Formula & Symmetry & System & Theory & Result & lab value \\
\hline
Br₂CdF₂K₂ & P4/mmm & - & r2SCAN+D3(BJ) & mean electron effective mass 0.44 electron masses & - \\
HfSi₂Zr & Pmmm & - & PET-OMat-S (machine-learned potential) & volume 18 Å³ per atom & - \\
H₂Mg₂O₅Si & Imm2 & -1% biaxial strain in the (001) plane & SCAN & mean electron effective mass 0.47 electron masses & - \\
KAgPbN2 & P-4m2 & - & DFT (PBE) & volume 23 Å³ per atom & - \\
Sn2S3Se & P3m1 & -0.5% biaxial strain in the (0001) plane & GW (G₀W₀@LDA) & calculated smallest direct gap 1.489 eV & - \\
silver chromium disulfide (AgCrS₂) & C2/m & -2.4% biaxial strain in the (001) plane & AM05 & net magnetic moment 0.0 μB per atom & - \\
wurtzite gallium nitride & P6₃mc & +2% uniaxial strain along [1-100] & DFT (PBEsol) & lattice constant a 3.225 Å; lattice constant c 5.166 Å; density 6.057 g/cm³; mean distance to the nearest neighbour 1.951 Å; shortest distance from Ga to its first shell of neighbours 1.951 Å; longest distance from Ga to its first shell of neighbours 1.960 Å & unstrained GaN (wurtzite, P63mc): a = 3.188, c = 5.183 Å, density = 6.1 g/cm³ (300 K) \\
Sn2CGe & R3m & - & DFT (PBE) & volume 23 Å³ per atom & - \\
ε-FeSi & P213 & - & HSE06 hybrid DFT & calculated band gap 1.5 eV & band gap = 0.07 eV (cubic B20, single crystal, 10 K, infrared reflectivity with Kramers-Kronig analysis) \\
N₂SSn₂ & Immm & - & revPBE & shear modulus (Hill average) 50.41 GPa; Young's modulus (Hill average) 126.2 GPa; Poisson's ratio (Hill average) 0.252; longitudinal speed of sound in a polycrystal 5.313 km/s; transverse speed of sound in a polycrystal 3.059 km/s; elastic Debye temperature 383.5 K & - \\
InN₈ScY₆ & C2/m & -1.2% uniaxial strain along [001] & DFT-LDA & volume 13 Å³ per atom & - \\
SnSSe & R3m & +0.8% uniaxial strain along [1-100] & PBE0@PBE & calculated band gap 1.8 eV & SnSSe (alloy, P-3m1): band gap = 1.59 eV (nanostructure, diffuse reflectance) \\